First-principles data

Within GGA-PBEsol, a sheet of Mo2Zr2Se3Te5 is found to have a D(E) averaged from about 0.2 eV below to about 0.2 eV above E_F of 0.680 states/eV per atom.

NbFeSn₂O₆ (P4/mmm) was studied in GGA-PBEsol, where its cell volume per atom equals 12 Å^3/atom.

Nb₂CIn MAX phase was studied in r²SCAN (remark: without LO-TO splitting), where its highest optical phonon frequency at Γ equals 625 cm-1.

Within GGA-PBEsol, dizirconium carbide (R3̄m) is found to have a D(E) averaged from about 0.2 eV below to about 0.2 eV above E_F of 0.494 states/eV per atom and an avg. Fermi velocity v_F of 3.946 10⁵ m/s.

In the lab, TiCo (Pm-3m) shows a C12 of 129 GPa (rectangular parallelepiped resonance) and a C44 of 68 GPa (rectangular parallelepiped resonance). TiCo (Pm3̄m) was studied in GGA-PBEsol, where its D(E) averaged from about 0.2 eV below to about 0.2 eV above E_F equals 1.009 states/eV per atom, its avg. Fermi velocity v_F equals 3.273 10⁵ m/s, its spin polarization near the Fermi level equals 22.28 %, its C12 equals 145.6 GPa, its C44 equals 66.92 GPa and its largest atomic spin magnetic moment equals 0.821 μB.

Within revPBE, TiWO₄ (Cmmm) (under biaxial strain of +0.75% in the (001) plane) is found to have a cell volume per atom of 11 Å^3/atom.

PtZrSe₄ (P2/c) (+1% (100) biaxial strain, out-of-plane dimension fixed) was studied in HSE06@PBE, where its theoretical direct band gap equals 0.883 eV.

Within LDA, Li₂GeTeO₆ (R3) is found to have a conduction-band effective mass of 0.56 mₑ.

Within GFN1-xTB (tight binding), GaIn₅NAs₅ (P3m1) is found to have a cell volume per atom of 25 Å^3/atom.

Within r²SCAN+rVV10, SiSn (Pm3̄m) (remark: doubtful) is found to have a D(E) averaged from about 0.2 eV below to about 0.2 eV above E_F of 0.503 states/eV per atom.

Within MACE-MPA-0+D3(BJ) (machine-learned potential), GaSc₅N₆ (P4/mmm) (under biaxial strain of +2% in the (001) plane) is found to have a strain energy per atom of 10.53 meV per atom and a mean in-plane stress (negative in compression) of 7.298 GPa.

PZT 50/50 (P4/mmm) was studied in GGA-PBE (remark: doubtful), where its conduction-band effective mass equals 0.28 mₑ.

Within GGA-PBE, InGaPAs (P3m1) is found to have a lattice parameter along the a axis of 4.125 Å, a unit cell dimension c of 13.65 Å, a crystallographic density D_x of 4.798 g cm⁻³, an average nearest-neighbour interatomic distance of 2.498 Å, a shortest In nearest-neighbour distance of 2.551 Å and a first-shell In bond distance (max.) of 2.676 Å.

Within optB88-vdW, Sr2PbSnO6 (C2/m) (+4.5% biaxial strain in the (001) plane, other dimensions held) is found to have a strain energy per atom of 41.74 meV per atom and a mean in-plane stress (negative in compression) of 9.056 GPa.

In experiments on unstrained MnGeO3 (Pbca), the volume is 12.07 Å³/atom (diffraction). manganese metagermanate (R3c) (under biaxial strain of -2.4% in the (0001) plane) was studied in GGA-PBE, where its cell volume per atom equals 10 Å^3/atom.

SnZrTe (P4/nmm) (with the lattice vectors of ZrGeTe) was studied in LDA, where its bulk elastic modulus equals 155 GPa.

SbS (P6₃/mmc) was studied in SevenNet-0 (machine-learned potential), where its cell volume per atom equals 23 Å^3/atom.

Zn₂CdS₃ (P3m1) was studied in PET-OMAD-S (machine-learned potential), where its cell volume per atom equals 21 Å^3/atom.

In the lab, SiC (P63mc) at ambient pressure shows a volume of 10.34 Å³/atom (diffraction). wurtzite silicon carbide (P = 12 GPa, initial structure: wurtzite) was studied in revTPSS, where its cell volume per atom equals 10 Å^3/atom.

When unstrained La2O3 (P-3m1) is measured, the highest zone-centre phonon is 408 cm⁻¹ (single crystal, Raman spectroscopy). Within GGA-PBE, hexagonal lanthanum oxide (uniaxial strain ε = -2% along [0001]) (remark: without LO-TO splitting) is found to have a highest optical phonon frequency at Γ of 432 cm-1.

As measured, unstrained MnI2 (CdI2 type, P-3m1) has an ordered moment of 4.6 μB (for Mn, helimagnetic phase). manganese(II) iodide (C2/m) (uniaxial strain ε = +2.4% along [010]) was studied in rev-vdW-DF2, where its largest atomic spin magnetic moment equals 4.303 μB, its strain energy per atom equals 2.365 meV per atom and its σ (uniaxial, tension positive) equals 0.958 GPa.

NbTiGe₄ (F222) was studied in PET-MAD-S 1.6 (machine-learned potential), where its polycrystalline shear modulus in the Voigt-Reuss-Hill approximation equals 91.47 GPa, its VRH Young's modulus equals 219.4 GPa, its VRH Poisson's ratio equals 0.200, its polycrystalline longitudinal sound velocity equals 5.704 km/s, its shear sound speed (polycrystalline) equals 3.495 km/s and its Debye temperature from elastic constants equals 456.4 K.

Measurements on In0.5Ga0.5N (alloy, wurtzite, P63mc) find a band gap of 1.75 eV (film, 295 K, optical absorption). GaInN₂ (P6₃mc) (at 4 GPa) was studied in HSE06@PBE, where its theoretical energy band gap equals 1.4 eV.

InSc2BN4 (Cm) (-1.5% biaxial strain in the (010) plane) was studied in r²SCANh, where its theoretical energy band gap equals 1.9 eV.

WSiC₂ (P6₃mc) (-3% (0001) biaxial strain, out-of-plane dimension fixed) was studied in MACE-MPA-0 (machine-learned potential), where its frequency of the lowest Γ-point optical mode (negative values denote imaginary frequencies) equals 64.57 cm-1.

Within PET-OMAD-S (machine-learned potential), NbSiC₂ (Pm) (under biaxial strain of +3.6% in the (001) plane) is found to have a cell volume per atom of 12 Å^3/atom.

A sheet of ZrS2 (-0.75% biaxial strain in its plane) was studied in LDA, where its frequency of the lowest Γ-point optical mode (negative values denote imaginary frequencies) equals 161.8 cm-1.

Within GGA-PBEsol, PbSi₃ (P4̄m2) is found to have a D(E) averaged from about 0.2 eV below to about 0.2 eV above E_F of 0.069 states/eV per atom.

Mn2FeNiP2 (Pmc21) was studied in GGA-PBE, where its cell volume per atom equals 11 Å^3/atom.

Within GGA-PBEsol, Al₄Cu (Ccce) is found to have a cell volume per atom of 17 Å^3/atom.

Within GGA-PBE, AlScN₂ (P4/mmm) (under biaxial strain of +2% in the (001) plane) is found to have a strain energy per atom of 9.650 meV per atom and a mean in-plane stress (negative in compression) of 7.377 GPa.

Within LDA, CuCl2 (Pnnm) (-3% biaxial strain in the (010) plane, other dimensions held) (remark: doubtful) is found to have a strain energy per atom of 9.872 meV per atom and a mean in-plane stress (negative in compression) of -2.981 GPa.